Task: estimate the PET-OMat-S (machine-learned potential) result for monoclinic ordered ZnTe$_{0.25}$S$_{0.25}$Se$_{0.5}$ [#8] (+1.2% uniaxial strain along [010]).
Answer: E$_{strained}$ − E$_{unstrained}$ 0.736 meV atom⁻¹ and stress along the uniaxial loading direction (positive for tension) 0.826 GPa

Task: estimate the EAM (force field) result for Ni2CuAl3 [P3m1] (remark: doubtful: it relaxed to a cell whose proportions differ from the given one's by over 8%; without LO-TO splitting).
Answer: highest optical phonon frequency at Γ 298 cm^-1

Task: estimate the PET-OMAD-S (machine-learned potential) result for triclinic GaAlSTeSe [#1] (P1 order with 43% unlike pairs).
Answer: formation enthalpy -0.60 eV per atom

Q: What does RPA@r2SCAN give for tetragonal AlSc$_2$CSn [#123]?
A: The formation enthalpy is -0.60 eV per atom.

Task: estimate the DFT (PBEsol) result for LuNb2Al4 [I4/mmm].
Answer: C$_{33}$ 202.0 GPa, C$_{44}$ 82.65 GPa, Poisson's ratio ν$_H$ in the Hill approximation 0.231, isotropic aggregate V$_P$ 6.046 km/s, polycrystalline transverse sound velocity 3.578 km/s and Debye temperature from elastic constants 451.5 K

Task: estimate the DFT (PBEsol) result for rhombohedral TaNbW$_2$C$_3$ [#160].
Answer: calculated band gap 0.00 eV

In experiments on Hf (P63/mmc), the volume is 22.38 Å³/atom (diffraction).
Q: What does DFT (r2SCAN) give for cubic Hf (hafnium metal) [#223]?
A: The V/N is 22.3 Å³ per atom.

Q: What does DFT (r2SCAN) give for trigonal Ni$_5$Al$_3$ [#156] (spins ferromagnetic) (remark: doubtful: it includes the strain energy of another functional's geometry)?
A: The formation enthalpy is -0.12 eV per atom.